First-principles data

- ZrNiAuAl (No. 186): DFT (r2SCAN) magnetic moment per atom 0.06 μB per atom
- SrNbO2N (I4cm): hybrid DFT (HSE06) calculated direct band gap 2.87 eV, calculated band-gap energy (incl. SOC) 2.72 eV [measured: SrNbO2N (alloy, I4/mcm): band gap 1.9 eV (optical absorption edge); SrNbO2N (perovskite, I4/mcm): band gap 1.8 eV (powder, UV-vis diffuse reflectance spectroscopy)]
- HfPdGa (P-62c): DFT (r2SCAN) calculated E_gap 0.00 eV
- Li3Mg2ReO6 (No. 12): DFT (r2SCAN) modulus of the rhenium nuclear quadrupole coupling e²Qq/h 846 MHz, highest Re NQR frequency 245 MHz